{"compound": "CaHfN2", "space_group": "P4/nmm, No. 129", "method": "LDA", "remark": "doubtful", "electron effective mass [electron masses]": 0.33}
{"compound": "ordered Mg0.4Cd0.6Te", "space_group": "R-3m, No. 166", "method": "GGA-PBEsol", "volume [Å³ per atom]": 27}
{"compound": "B2 VRu", "system": "+4.5% uniaxial strain along [111]", "method": "PET-OMAD-S (machine-learned potential)", "energy relative to the unstrained cell [meV/atom]": 19.29, "uniaxial stress, positive in tension [GPa]": 10.23}
{"compound": "SrIr2O6", "space_group": "P-31m", "method": "GGA-PBEsol", "density of states within about 0.2 eV of the Fermi level [states/eV per atom]": 0.831, "spin polarisation near the Fermi level [%]": 10.98, "largest spin moment on one atom [μB]": 0.351}
{"compound": "BaLaS2F", "space_group": "P4/nmm, No. 129", "system": "-0.5% biaxial strain in the (100) plane", "method": "PET-OMat-S (machine-learned potential)", "remark": "without LO-TO splitting", "highest zone-center phonon [cm⁻¹]": 356}
{"compound": "smithsonite (ZnCO3)", "space_group": "R-3c", "system": "-1% biaxial strain in the (11-20) plane", "method": "r²SCAN", "lattice constant a [Å]": 4.625, "lattice constant c [Å]": 14.81, "density [g/cm³]": 4.514, "mean distance to the nearest neighbour [Å]": 1.443, "shortest distance from C to its first shell of neighbours [Å]": 1.284, "longest distance from C to its first shell of neighbours [Å]": 1.284, "experiment": "unstrained ZnCO3 (smithsonite, R-3c): a = 4.653, c = 15.026 Å, density 4.35 g/cm³ (mean specific gravity of gem material)"}
{"compound": "Pb2O3", "space_group": "P2_1/c, No. 14", "method": "r²SCAN", "static dielectric constant": 26, "experiment": "static permittivity 15 (powder, 300 K, dielectric measurement)"}
{"compound": "Al4PAs3", "space_group": "R3m", "system": "+2% biaxial strain in the (0001) plane", "method": "GGA-PBEsol", "remark": "without LO-TO splitting", "highest zone-center phonon [cm⁻¹]": 425}
{"compound": "cubic perovskite CsMgCl3", "method": "LDA", "Poisson's ratio (Hill average)": 0.249, "longitudinal speed of sound in a polycrystal [km/s]": 4.564, "transverse speed of sound in a polycrystal [km/s]": 2.637, "elastic Debye temperature [K]": 301.6}
{"compound": "ZrNbV4", "space_group": "F-43m", "system": "+1% uniaxial strain along [111]", "method": "GGA-PBEsol", "volume [Å³ per atom]": 15}
{"compound": "Hf2InC MAX phase", "system": "at 8 GPa", "method": "TPSS", "density of states within about 0.2 eV of the Fermi level [states/eV per atom]": 0.243}
{"compound": "Ruddlesden-Popper Ba2ZrO4", "space_group": "I4/mmm, No. 139", "method": "r²SCAN", "remark": "without LO-TO splitting", "highest zone-center phonon [cm⁻¹]": 533}
{"compound": "YZrB4", "space_group": "P6/mmm, No. 191", "method": "HSE", "remark": "without LO-TO splitting", "highest zone-center phonon [cm⁻¹]": 766}
{"compound": "NiCuIn4", "space_group": "I422, No. 97", "method": "r²SCAN", "volume [Å³ per atom]": 19}
{"compound": "MnCoNi10", "space_group": "C2/m, No. 12", "method": "r2SCAN+rVV10", "density of states within about 0.4 eV of the Fermi level [states/eV per atom]": 0.893, "spin polarisation near the Fermi level [%]": -67.98, "largest spin moment on one atom [μB]": 3.569}
{"compound": "Zr2SbS", "space_group": "R3m, No. 160", "method": "LDA", "density of states within about 0.2 eV of the Fermi level [states/eV per atom]": 0.610, "mean Fermi velocity [10⁵ m/s]": 4.741}
{"compound": "Y2SnS", "space_group": "R-3m, No. 166", "method": "PET-OMAD-S (machine-learned potential)", "shear modulus (Hill average) [GPa]": 27.84, "Young's modulus (Hill average) [GPa]": 74.39, "elastic constant C11 [GPa]": 104.0, "elastic constant C12 [GPa]": 44.80, "elastic constant C13 [GPa]": 69.61, "elastic constant C33 [GPa]": 120.0}
{"compound": "CaRh3GaGe", "space_group": "P-6m2, No. 187", "method": "SevenNet-0 (machine-learned potential)", "volume [Å³ per atom]": 18}
{"compound": "ordered Ba5In0.5Ga0.5", "space_group": "I4/mmm, No. 139", "method": "rev-vdW-DF2", "calculated band gap [eV]": 0.0}
{"compound": "Fe3Co4Ge2", "space_group": "P-3m1, No. 164", "method": "PBEsol+SOC", "density of states within about 0.2 eV of the Fermi level [states/eV per atom]": 0.680, "largest spin moment on one atom [μB]": 2.752, "largest orbital moment on one atom, in size [μB]": 0.053}
{"compound": "Hf4AlSiC2", "space_group": "P-6m2, No. 187", "system": "on the lattice of Ti4AlSiC2", "method": "rSCAN", "density of states within about 0.2 eV of the Fermi level [states/eV per atom]": 0.307}
{"compound": "In3GaO6", "space_group": "R3", "method": "GGA-PBEsol", "volume [Å³ per atom]": 12}
{"compound": "Sc2Si3", "space_group": "Fdd2", "method": "HSE", "density of states within about 0.2 eV of the Fermi level [states/eV per atom]": 0.303}
{"compound": "Hg2SnPbAs4", "space_group": "I-42m, No. 121", "system": "on the lattice of Hg2SnGeAs4", "method": "AM05", "calculated band gap [eV]": 0.0}